{"compound": "Ag3Sb3Bi2", "space_group": "Pm", "system": "at 1.5 GPa", "method": "DFT (PBEsol)", "density of states within about 0.2 eV of the Fermi level [states/eV per atom]": 0.408}
{"compound": "MgY2S4", "space_group": "P-6m2", "method": "PET-OMat-S (machine-learned potential)", "bulk modulus [GPa]": 52}
{"compound": "Ba3 O9 Ti2 Zr1", "space_group": "Pmm2, no. 25", "method": "r²SCAN+rVV10", "mean electron effective mass [electron masses]": 0.83}
{"compound": "Ge3 Se2 Sn1 Te2", "space_group": "Pm, no. 6", "system": "-3% biaxial strain parallel to (001)", "method": "rev-vdW-DF2", "volume [Å³ per atom]": 25.4}
{"compound": "Sn2PtS4Se2", "space_group": "P3m1", "system": "at 3 GPa", "method": "PBE+D3(BJ)", "lattice constant a [Å]": 3.680, "lattice constant c [Å]": 15.48, "density [g/cm³]": 6.574, "mean distance to the nearest neighbour [Å]": 2.543, "shortest distance from Sn to its first shell of neighbours [Å]": 2.567, "longest distance from Sn to its first shell of neighbours [Å]": 2.667}
{"compound": "tetragonal PbTiO3", "space_group": "P4mm", "system": "-1% biaxial strain in the (001) plane", "measured": "unstrained PbTiO3 (tetragonal, P4mm): a = 3.904, c = 4.151 Å", "method": "DFT (PBEsol)", "remark": "doubtful", "lattice constant c [Å]": 4.341}
{"compound": "alpha-MnTe", "space_group": "P6_3/mmc, no. 194", "system": "-1% biaxial strain parallel to (0001)", "measured": "unstrained MnTe (P63/mmc): volume 26.62 Å³/atom (diffraction)", "method": "DFT (PBE)", "volume [Å³ per atom]": 22.9}
{"compound": "Mo1 W1", "space_group": "Pmmm, no. 47", "method": "PW91", "calculated band gap [eV]": 0.00}
{"compound": "Eu3 Ga1", "space_group": "Fm-3m, no. 225", "method": "DFT (PBEsol)", "formation energy [eV per atom]": -0.23}
{"compound": "As1 F1 N1 Na1", "space_group": "R3m, no. 160", "method": "PET-MAD-S 1.6 (machine-learned potential)", "lowest optical phonon at the zone centre (negative if imaginary) [cm⁻¹]": 110.0}
{"compound": "LiScO2", "space_group": "I41/amd", "method": "DFT (PBEsol)", "volume [Å³ per atom]": 10.0}
{"compound": "WMoO6", "space_group": "P4mm", "system": "-1.2% biaxial strain in the (001) plane", "method": "DFT (PBE)", "remark": "doubtful", "energy relative to the unstrained cell [meV/atom]": 4.849}
{"compound": "Fe1 Sb1", "space_group": "Cmcm, no. 63", "method": "DFT (LDA)", "density of states within about 0.4 eV of the Fermi level [states/eV per atom]": 0.846, "largest spin moment on one atom [μB]": 1.739}
{"compound": "F2 N2 Pb1 Si1", "space_group": "Cmmm, no. 65", "system": "under 5 GPa pressure", "method": "AM05", "remark": "doubtful", "density of states within about 0.2 eV of the Fermi level [states/eV per atom]": 0.260}
{"compound": "Ba1 O9 Sr2 Ti3", "space_group": "P-3m1, no. 164", "method": "MACE-MPA-0 (machine-learned potential)", "bulk modulus [GPa]": 174}
{"compound": "SnHfSi2O8", "space_group": "Imm2", "system": "+1.6% biaxial strain in the (001) plane, other dimensions held", "method": "DFT (PBEsol)", "hole mass (harmonic mean over directions) [m_e]": 1.664, "energy relative to the unstrained cell [meV/atom]": 6.238, "mean in-plane stress, positive in tension [GPa]": 6.424}
{"compound": "SnGeSeTe", "space_group": "R3m", "method": "DFT (LDA)", "volume [Å³ per atom]": 26.0}
{"compound": "Sn2GeSiO8", "space_group": "I-4", "method": "DFT (PBE)", "calculated band gap [eV]": 1.25}
{"compound": "Cr1 Hf1 N2", "space_group": "P3m1, no. 156", "method": "PET-OMat-S (machine-learned potential)", "volume [Å³ per atom]": 12.8}
{"compound": "FePSe3", "space_group": "R-3", "measured": "FePSe3 (R3): volume 22.43 Å³/atom (diffraction)", "method": "PBE+D3(BJ)", "remark": "doubtful", "volume [Å³ per atom]": 18.7}
{"compound": "Mn1 Ni1 Te2", "space_group": "R-3m, no. 166", "method": "MACE-MPA-0 (machine-learned potential)", "formation energy [eV per atom]": -0.08}
{"compound": "NaLuS2", "space_group": "R-3m", "method": "PBEsol+D3", "hole mass (harmonic mean over directions) [m_e]": 0.466}
{"compound": "hexagonal GaP", "system": "+1.5% biaxial strain parallel to (0001)", "measured": "unstrained GaP (F-43m): volume 20.24 Å³/atom (diffraction)", "method": "r²SCAN+D3(BJ)-ATM", "volume [Å³ per atom]": 20.5}
{"compound": "Ge1 O8 Si1 Zr2", "space_group": "I-4, no. 82", "system": "uniaxial strain ε = -1.2% along [110]", "method": "DFT (PBE)", "calculated band gap [eV]": 3.98}
{"compound": "Sn5S4Se", "space_group": "C2/m", "measured": "SnS0.8Se0.2 (alloy, orthorhombic, Pnma): smallest direct gap 1.2 eV (film, UV-Vis transmission)", "method": "HSE06@PBE", "remark": "doubtful: the step to a band edge, which was taken from another method's bands, may not hold here", "calculated band gap [eV]": 0.00}
{"compound": "S1 Se1 Sn2", "space_group": "Amm2, no. 38", "method": "LDA (VWN)", "remark": "doubtful", "calculated smallest direct gap [eV]": 0.864}
{"compound": "In2 Mo1 O6", "space_group": "P4_2/mnm, no. 136", "system": "in the Ga2MoO6 lattice", "method": "DFT (PBE)", "mean distance to the nearest neighbour [Å]": 1.895, "mean distance from the In site to its 6 nearest neighbours [Å]": 2.045}
{"compound": "beta-GaSe", "system": "starting from the P63/mmc structure", "measured": "band gap 2.09 eV (hexagonal)", "method": "PBE+D3(BJ)", "calculated band gap [eV]": 0.86}
{"compound": "Ga1 In5 Te6", "system": "2D sheet", "method": "r²SCAN+rVV10", "calculated smallest direct gap [eV]": 1.865}
{"compound": "WMo3S7Se", "space_group": "P3m1", "system": "-4.5% uniaxial strain along [1-100]", "method": "PBE+D3(BJ)", "energy relative to the unstrained cell [meV/atom]": 26.89, "uniaxial stress, positive in tension [GPa]": -11.01}
{"compound": "Pb2BiPS6", "space_group": "C2/m", "method": "rSCAN", "remark": "doubtful: the average over energy may be far from the value at the Fermi level itself, and can even change the other way", "density of states within about 0.2 eV of the Fermi level [states/eV per atom]": 0.168}
{"compound": "Ge9 Sn1", "space_group": "R3m, no. 160", "method": "DFT (LDA)", "volume [Å³ per atom]": 23.4}